Simulation summary

rhombohedral Sb2Se2Te (space group R-3m), As dopant on a Te site (As_{Te}), on 1 of 7 sublattice sites
functional: PET-OMat-S+D3(BJ) (machine-learned potential)
substitution energy: 0.68 eV

pyrite-type HAlO2, P dopant on an O site (P_{O}), on 1 of 16 sublattice sites
functional: GGA-PBEsol
substitution energy: 9.01 eV

orthorhombic PtSi (space group Pnma), (010) surface, 9.0 Å film
functional: GGA-PBEsol
mean nearest-neighbour (NN) spacing: 2.377 Å
film thickness (nucleus to nucleus): 7.187 Å
smallest interatomic separation: 2.334 Å

Sr2HfSnO6 (space group I4/m), neutral Sr vacancy, 30-atom cell, from the pure elements
functional: MACE-MPA-0 (machine-learned potential)
defect formation enthalpy ΔH_f: 8.06 eV

rhombohedral InAlAsSb (space group R3m), (11-20) surface, 4.3 Å thin film
functional: SevenNet-0 (machine-learned potential)
specific surface energy: 0.28 J/m²

rhombohedral magnesium (space group R-3m), (11-20) surface, 9.6 Å thin film
functional: LDA
calculated band gap: 0.00 eV
observed: bulk Mg (hex, P63/mmc): band gap 0 eV (a metal, no gap)

BaCO3 (space group R3m), (11-20) surface, 5.4 Å film
functional: HSE06@PBE
electron affinity (EA): 1.07 eV

hexagonal LiAg (space group P6_3/mmc), (10-10) surface, 7.6 Å thin film
functional: GGA-PBE
calculated band gap: 0.00 eV

MoReS2Te2 (space group Imm2), Bi substituting for Te (next to 2 Mo and 1 Re), 12.5% Bi
functional: LDA
remark: doubtful: the average over energy may be far from the value at the Fermi level itself, and can even change the other way
electronic density of states near the Fermi level (within about 0.4 eV): 0.360 states/eV per atom

monoclinic zirconium disulfide (space group P2_1/c), (010) surface, 12.7 Å thin film
functional: r²SCAN
electron affinity (EA): 3.21 eV

rhombohedral CuZnAsBr (space group R3m), nanosheet, N = 4 layers
functional: PBE+D3(BJ)
mean nearest-neighbour (NN) spacing: 2.420 Å
height difference Δz between the highest and lowest atoms: 24.83 Å
average layer-to-layer distance: 7.001 Å

Al2CS (space group P3m1), (11-20) surface, 5.2 Å film
functional: GGA-PBE
calculated band gap: 0.81 eV

tetragonal SrAu2As2 (space group P4/nmm), (100) surface, 6.8 Å thin film
functional: GGA-PBE
electronic density of states near the Fermi level (within about 0.2 eV): 0.348 states/eV per atom

Sr2HfRuO6 (space group I4/m), Cl substituting for O (6-fold site), 8.33% Cl
functional: GGA-PBE
electronic density of states near the Fermi level (within about 0.4 eV): 0.332 states/eV per atom
electron spin polarization in an energy window around E_F: -71.84 %
cell spin magnetic moment: 2.999 Bohr magnetons
largest on-site spin moment: 1.276 Bohr magnetons

trigonal GaAlAsSb (space group P3m1), (11-20) surface, 6.3 Å thin film
functional: HSE
calculated band gap: 1.18 eV

CrTaO4 (space group I41md)
functional: GGA-PBEsol
calculated band gap: 0.90 eV
observed: CrTaO4 (alloy, P42/mnm): band gap 2.82 eV (UV-vis diffuse reflectance)

monoclinic MnFe5 (space group C2/m), (100) surface, 13.6 Å thin film
functional: GGA-PBEsol
electronic density of states near the Fermi level (within about 0.2 eV): 1.138 states/eV per atom
electron spin polarization in an energy window around E_F: 38.36 %
largest on-site spin moment: 2.442 Bohr magnetons

Cd3HgTe3S (space group Cm)
functional: SevenNet-l3i5 (machine-learned potential)
modulus of rigidity (Hill average): 11.70 GPa
aggregate Young's modulus Y (VRH): 31.65 GPa
maximum zone-centre vibrational frequency of the computational cell: 215.6 cm^-1
enthalpy of mixing ΔH_mix from the Cm end members Cd3HgTe4 and Cd3HgS4: 28.52 meV/atom
isotropic Poisson ratio (VRH): 0.352
longitudinal wave speed c_L in a polycrystal: 2.965 km s⁻¹

trigonal ScCu2InO4 (space group P-3m1), Cl dopant on an O site (Cl_{O}) (site 1 of 2), on 1 of 16 sublattice sites
functional: r²SCAN
calculated largest E_g near the Fermi energy: 1.010 eV
calculated energy of the lowest unoccupied state relative to the highest occupied state: 0.000 eV

Hf4PtCd (space group C2/m), (100) surface, 5.8 Å film
functional: r²SCAN
remark: doubtful: it includes the strain energy of another functional's geometry
specific surface energy: 2.78 J/m²

hexagonal MgGa2P2 (space group P6_3/mmc), Y dopant on a Mg site (Y_{Mg}), 12.5% Y substitution
functional: GGA-PBE
a-axis lattice constant: 3.778 Å
lattice constant c: 16.13 Å
average bond length at the dopant site (6 nearest neighbors): 2.816 Å
relative variation of the volume per atom: 1.277 %

rhombohedral HfZrCO (space group R3m), neutral vacancy on the C sublattice (V_{C}), supercell size: 28 atoms
functional: GGA-PBEsol
electronic density of states near the Fermi level (within about 0.4 eV): 0.385 states/eV per atom

wurtzite zinc telluride (space group P6_3mc), (11-20) surface, 8.7 Å thin film
functional: GGA-PBEsol
valence band maximum below the vacuum level: 5.41 eV
observed: ZnTe (F-43m): ionisation energy 5.79 eV

rhombohedral GaAl (space group R-3m), Hg dopant on a Ga site (Hg_{Ga}), on 1 of 25 sublattice sites
functional: LDA
remark: doubtful: it includes the strain energy of another functional's geometry
substitution energy: 0.15 eV